Ir₂NaO₆Pt (#65) | PBEsol | volume per atom: 11.5 Å^3/atom
SiTeTi (#164) | optB86b-vdW | volume per atom: 20.8 Å^3/atom
K₂C₂ (potassium carbide) (#142) | HSE06 | volume per atom: 26.4 Å^3/atom [lab value: volume = 26.00 Å³/atom (diffraction)]
O₁₃Ti₅W (#5) | HSE06 | volume per atom: 10.6 Å^3/atom
GaO₁₂ScTa₂Ti₂ (#35) | r2SCAN | volume per atom: 11.0 Å^3/atom
Ag₅Au₂C₂Ti₃ (#164) | r2SCAN | volume per atom: 15.2 Å^3/atom
Ag₄CdP₁₂ (#14) | r2SCAN | volume per atom: 19.5 Å^3/atom
Tl₃AsSe₃ (thallium arsenic selenide) (#160) | r2SCAN+rVV10 | volume per atom: 28.8 Å^3/atom [lab value: volume = 28.50 Å³/atom (diffraction)]